SnCo2Zr2(110) surface [Cmmm, orthorhombic], 11.2 Å film
functional: GGA-PBEsol
surface energy: 1.95 J/m2

ordered Mg0.2Zn0.8O(010) surface [Immm, orthorhombic], 8.5 Å film
functional: DFT-LDA
electron affinity: 4.05 eV
measured: Mg0.2Zn0.8O (P63mc): electron affinity 3.7 eV (film, UPS and UV-vis Tauc gap)

β-iron disilicide
functional: HSE
computed widest gap near the Fermi level: 1.664 eV
computed gap between filled and empty levels: 1.664 eV
measured: band gap 0.89 eV (β, direct, optical absorption)

FeRh2Ge [I4/mmm], (100) surface, 7.9 Å film
functional: DFT-LDA
work function: 5.02 eV

Zn2CdS3(10-10) surface [P31m, trigonal], 11.7 Å film
functional: GGA-PBEsol
electron affinity: 3.92 eV

TaHfSSe3 [P3m1, trigonal]
functional: vdW-DF2
density of states within about 0.4 eV of the Fermi level: 0.378 states/eV per atom

Zn4PdCa2Si3 [P-4m2, tetragonal]
functional: r2SCAN+SOC
density of states within about 0.4 eV of the Fermi level: 0.291 states/eV per atom

In2ZnMg6 [P-62m, hexagonal], neutral indium-site vacancy (VIn), 27-atom cell, from the pure elements
functional: GGA-PBEsol
remark: doubtful
defect formation energy: 1.13 eV

Na2CrO4 [I-42m], (100) surface, 13.8 Å film
functional: HSE
computed smallest direct gap: 4.327 eV

BiGaPt2Hf2(110) surface [I-42d, tetragonal], 4.5 Å film
functional: WC
work function: 4.12 eV

CoLaGe3 [I4mm, tetragonal]
functional: MACE-MPA-0 (machine-learned potential)
energy of formation: -0.62 eV/atom

Ga2InSc3N6 [Amm2, orthorhombic]
functional: r²SCAN
lattice constant a: 4.482 Å
lattice constant b: 4.499 Å
lattice constant c: 13.12 Å

gahnite (zinc aluminate), silver-for-aluminum substitution (AgAl), 1 in 8
functional: r2SCAN+rVV10
net spin moment of the cell: 2 μB
largest spin moment on one atom: 0.789 μB

rubidium hydrosulfide (RbHS) [R3m, rhombohedral], (11-20) facet, 15.5 Å film
functional: GGA-PBEsol
remark: doubtful: this method may have relaxed the cell to another structure than the given one
surface energy: 0.19 J/m2

AgPSe [Pnma, orthorhombic]
functional: GGA-PBEsol
lowest optical phonon at the zone centre (negative if imaginary): -60.51 cm⁻¹

IrPt4Pd3 [I4/mmm], (100) surface, 5.8 Å film
functional: r²SCAN
work function: 5.42 eV